Calculated properties

Compound  Space group  System  Functional  Result  measured
Sr₂NH  #227  -  r2SCAN+D3(BJ)  calculated direct gap Eg,dir 1.947 eV  -
beta-Li₃TaO₄  #15  -3% strain along the [100] axis, no transverse cell relaxation  BEEF-vdW  calculated direct gap Eg,dir 4.794 eV  unstrained Li3TaO4 (C2/c): smallest direct gap = 4.85 eV (diffuse reflectance)
CsLaSTe  #160  -3.6% biaxial strain parallel to (0001)  HSE  calculated direct gap Eg,dir 2.499 eV; strain energy per atom 21.17 meV/atom; avg. in-plane stress (+ = tension) -2.560 GPa  -
BaAgLiSe₂  #67  -  HSE  calculated direct gap Eg,dir 2.338 eV; modulus of rigidity (Hill average) 18.61 GPa; VRH-averaged elastic modulus E 48.51 GPa; νH 0.303; polycrystalline P-wave velocity 3.484 km s⁻¹; S-wave velocity of the polycrystalline material 1.853 km s⁻¹  -
CdTiSeO₆  #163  fixed CdTiTeO₆ cell  DD-RSH-CAM  calculated direct gap Eg,dir 4.488 eV  -
Cs2KHSe2O8  C2/m  -  WC  calculated direct gap Eg,dir 4.167 eV  -
MgSnSe₂  #12  -  HSE  calculated direct gap Eg,dir 1.262 eV  -
FeC₄O₄  #72  -1% strain applied along the [100] axis  rev-vdW-DF2  calculated direct gap Eg,dir 2.033 eV  -
vacancy-ordered double perovskite Cs₂TeBr₆  -  +1.5% strain along the [001] axis, no transverse cell relaxation  GGA-PBEsol  calculated direct gap Eg,dir 2.212 eV  -
Mg3BeZn2S6  Cm  -  HSE  calculated direct gap Eg,dir 4.260 eV  -
Rb2Al2BiAsH2  Pm  -2.4% uniaxial strain along [010], other dimensions held  LDA  calculated direct gap Eg,dir 1.151 eV  -
Ba₂CdF₆  #139  -  LDA (VWN)  calculated direct gap Eg,dir 4.769 eV  -
Cd₂Be₄Se₃Te₃  #156  +2.4% biaxial strain parallel to (0001)  HSE  calculated direct gap Eg,dir 1.462 eV; strain energy per atom 8.541 meV/atom; avg. in-plane stress (+ = tension) 2.412 GPa  -
PbF2  P4/nmm  -  LDA  calculated direct gap Eg,dir 3.928 eV  PbF2 (Fm-3m): band gap = 5.84 eV (298 K, reflectance)
KTlIn₂ICl₃  #6  -  HSE12  calculated direct gap Eg,dir 3.033 eV  -
Ca2Si3O8  C2/m  -0.5% biaxial strain in the (001) plane  B3PW91  calculated direct gap Eg,dir 6.995 eV; median of the energy distribution of optical transitions 14.99 eV  -
CaCd₂P₂  #164  -2% biaxial strain parallel to (0001)  PBE0@PBE  calculated direct gap Eg,dir 2.339 eV  unstrained CaCd2P2 (P-3m1): band gap = 1.58 eV (powder, photoluminescence)
C₆H₁₀S₂  #14  -  LDA  calculated direct gap Eg,dir 3.297 eV  -
Ba₂TiO₂S₂  #11  -  HSE  calculated direct gap Eg,dir 3.698 eV  -
P  #166  at a pressure of 4 GPa  HSE06+D3  calculated direct gap Eg,dir 2.389 eV; harmonic mean of the directional hole effective masses 0.761 m₀  P (black phosphorus, Cmce) at ambient pressure: band gap = 0.31 eV (single crystal, direct, bulk), hole mass = 0.222 m_e (single crystal, cyclotron mass, field perpendicular to ac plane, 1.3-3.2 meV, cyclotron resonance)
C₁₀H₉N₃  #2  at a pressure of 2 GPa  HSE06+D3  calculated direct gap Eg,dir 3.501 eV; harmonic mean of the directional hole effective masses 2.231 m₀  -
Li₃AgLu₄S₈  #164  -  r2SCANh  calculated direct gap Eg,dir 2.511 eV; median of the energy distribution of optical transitions 7.103 eV  -
MgHg₃S₄  #160  +0.8% biaxial strain parallel to (0001)  BLYP+D3(BJ)  calculated direct gap Eg,dir 0.186 eV  -
SiBr₄  #15  -  r2SCAN+D3(BJ)  calculated direct gap Eg,dir 4.747 eV  -